DFT results

| formula | space group | system | lab value | method | remark | result |
|---|---|---|---|---|---|---|
| monoclinic AlB₂N₃ | Cm | under an applied pressure of 2 GPa | - | optB86b-vdW | doubtful | directionally averaged hole effective mass (harmonic mean) 1.090 m0 |
| tetragonal Ga₃Zr | I4/mmm | - | - | r²SCAN | - | calculated band gap 0.0 eV |
| tungstenite (WS₂) | P6₃/mmc | - | volume 17.68 Å³/atom (diffraction) | DFT-LDA | - | average volume per atom 17 Å³ per atom |
| orthorhombic ordered Ta₀.₅Nb₀.₅N | Imm2 | - | - | GGA-PBE | - | lowest zone-centre optic mode frequency (negative when imaginary) 190.2 cm-1 |